Within G₀W₀@r2SCAN, with spin-orbit coupling where it matters, at 300 K, Ag6Si2O7 in P2/c is found to have a G0W0 electron density-of-states effective mass of 0.54 m_0.

Zr₃SnO in Cmcm was studied in Eliashberg theory (on r2SCAN's linear response, with PBEsol's spin-orbit correction), where its Sommerfeld constant from r2SCAN with any spin-orbit coupling correction included equals 10.70 mJ/(mol K²), its Tc (anisotropic Eliashberg, r2SCAN, any SOC correction included) equals 3.8 K, its dimensionless e-ph coupling constant equals 0.63, its superconducting critical temperature Tc from the isotropic Eliashberg equations equals 3.4 K, its relative spread of the superconducting gap over the Fermi surface (r2SCAN, with any SOC correction) equals 50 % and its clean-limit London penetration depth (r2SCAN, with any spin-orbit correction) equals 82 nm.

double perovskite barium nickel tungstate was studied in DFT-r2SCAN, where its formation enthalpy equals -2.62 eV/atom.

Rh₃P₂ in P4̄m2 was studied in r2SCAN+rVV10, where its bulk elastic modulus equals 231 GPa.

SrVO₂(PO₄) in P2₁/c was studied in DFT-r2SCAN, where its average volume per atom equals 12.7 A^3/atom. Experiment gives it a volume of 12.65 Å³/atom (diffraction).

Within Boltzmann equation in r2SCAN, ternesite (calcium sulfosilicate) is found to have a r2SCAN BTE coherent share of κ_lat at 300 K of 56.00 % and a mean relative phonon linewidth at 300 K (r2SCAN) of 4.7 %.

La₄Co₂Sn₅ in C2/m was studied in DFT-r2SCAN, where its shear elastic modulus equals 36 GPa and its Young's modulus (Y) equals 91 GPa.

Within r2SCAN, for the best-conducting or the mean polarisation, ZrNbP in Pnma (remark: above a zero of ε1 at 0.76 eV that is too damped to count) is found to have a lowest plasmon excitation energy (polarization-averaged or polarized along the best-conducting direction) of 19.46 eV.

Within DFT-HSE06, Cu2Al2Se3S in C2 is found to have a formation enthalpy of -0.85 eV/atom.

Within r2SCAN+rVV10, the NaZnSb₂ (012) surface in Pmmn is found to have a vacuum work function of 4.57 eV.

Within r2SCAN+rVV10, Al₂TeSe₂ in Cc is found to have a shear elastic modulus of 21 GPa and a Young's modulus (Y) of 53 GPa.

Within DFT-r2SCAN, Y3AlO in Pm-3m is found to have a root mean square Fermi velocity of 4.68 10⁵ m/s, a plasma frequency along the a axis of 3.97 eV, a b-axis plasma energy ħω_p of 3.97 eV and a Drude plasma frequency for E ∥ c of 3.97 eV.

Within DFT-r2SCAN, Ti₃GeN₂ in P6₃/mmc is found to have a majority-minus-minority spin polarisation of the current of 0.00 %, a smallest principal plasma frequency of 3.44 eV, a free-carrier plasma frequency along the direction where it is highest of 3.67 eV, a ρλ figure of merit of 14.9 10⁻¹⁶ Ω m², a ρ0λ along the optimal transport axis of 13.9 10⁻¹⁶ Ω m² and a ρ × λ (worst-case axis) of 17.3 10⁻¹⁶ Ω m².

Within DFT-r2SCAN, DyZn₅ in P6/mmm is found to have an intermediate principal plasma energy normalized to the largest of 0.87, a fraction of incident solar radiation absorbed by a flat surface of 41 %, a visible light transmission (VLT) at 200 nm film thickness of 0.00 %, a localized surface plasmon resonance quality factor −ε1/ε2 at 555 nm of 0.00, a reflectivity at 555 nm of 54 % and an absolute reflectance anisotropy between polarizations at 555 nm of 7 points.

Bi₂TiO₅ in Cmc2₁ was studied in DFT-HSE06, where its κph(300 K) along a from HSE06 Boltzmann transport calculations equals 1.16 W/m·K, its κL along b at 300 K (BTE, HSE06) equals 1.32 W/m·K, its c-axis lattice thermal conductivity at 300 K from the Boltzmann transport equation with HSE06 equals 1.88 W/m·K, its MFP below which phonons contribute 50% of κ_lat at 300 K (HSE06, BTE) equals 4.3 nm, its isotopically pure mean κL at 300 K (HSE06, BTE) equals 1.45 W/m·K and its Γ_4ph/Γ_total of heat-carrying modes (300 K, BTE, HSE06) equals 22.6 %.

AgTi₃Se₆ in R3̄ was studied in r2SCAN, with independent particles, where its film extinction coefficient at 248 nm equals 1.91 and its film RI at 248 nm equals 1.78.

Within HSE06 with independent particles, Ag2ZnSiS4 in I-4 is found to have a Vd (HSE06 bands) of 16.7, an electronic dielectric constant ε∞ (HSE06, IPA) of 5.38 and an α at 248 nm based on the HSE06 electronic structure of 41.71 per μm.

Li₆ZnO₄ in P4₂/nmc was studied in DFT-HSE06, where its theoretical band-gap energy equals 5.50 eV.

the YPd₂Ge (111) surface in Pnma was studied in DFT-r2SCAN, where its vacuum work function equals 3.84 eV.

Within strained cells' stresses (r2SCAN+rVV10), SbSe₂ in Cmc2₁ is found to have an input longitudinal modulus for the AMSET calculation of 48 GPa.

Within DFT-r2SCAN, half-Heusler ScPtSb is found to have an average volume per atom of 21.4 A^3/atom.

ZnTi₂VN₂ in P6₃/mmc was studied in DFT-PBEsol, where its electrical resistivity at 300 K equals 79.8 μΩ-cm.

Within r2SCAN+D4, As2Se in P-3m1 is found to have a bulk elastic modulus of 37 GPa.

Within HSE06+D3, Si2Te in P2/c is found to have an average volume per atom of 23.8 A^3/atom.

Within r2SCANh, Cu₂Al₂SeS₃ in C2 is found to have a net magnetization of 0.00 μ_B/atom.

Mn₃Nb₆O₁₁ in P3̄m1 was studied in r2SCAN+U, where its bulk elastic modulus equals 195 GPa.

CsCl-type LiAg in Pm-3m was studied in DFT-r2SCAN, where its electrical resistivity at 300 K equals 7.6 μΩ-cm.

TmCuMo₂O₈ in C2/c was studied in DFT-r2SCAN, where its shear elastic modulus equals 55 GPa and its Young's modulus (Y) equals 146 GPa.

Within r2SCAN+rVV10, Nd2O2(CO3) in Cmcm is found to have a bulk elastic modulus of 132 GPa.

Within DFT-r2SCAN, Mn₁₂Ge₅ in I4/m is found to have a formation enthalpy of -0.13 eV/atom.

Within DFT-r2SCAN, the (102) face of pentaniobium trisilicide (Nb₅Si₃) in I4/mcm is found to have a surface energy per unit area of 2.55 J m⁻².

Within Boltzmann equation in the hybrid HSE06, with Hg's mass set to 112.4, Hg₄SeS₃ in R3m (temperature: 300, mass of: Hg, mass: 112.4) (remark: without scattering by electrons; metallic, and in good metals electrons carry most of the heat; the lattice part leaves out scattering by electrons, so may be too high) is found to have an average κL at 300 K (HSE06 BTE, one element's mass modified) of 1.54 W/m·K, a largest eigenvalue of the κl tensor at 300 K (Peierls–Boltzmann equation, HSE06, mass of one species rescaled) of 1.66 W/m·K, a lattice thermal conductivity along the least conductive direction at 300 K (BTE, HSE06, atomic mass of one element changed) of 1.49 W/m·K, a lattice thermal conductivity anisotropy ratio κ_max/κ_min at 300 K (BTE, HSE06, one element's mass changed) of 1.11, a directionally averaged lattice thermal conductivity of the isotopically pure crystal at 300 K from the Boltzmann transport equation using HSE06, with an altered atomic mass for one element of 1.55 W/m·K and a lattice thermal conductivity along the a axis at 300 K from the Boltzmann transport equation using HSE06, with the mass of one element altered of 1.49 W/m·K.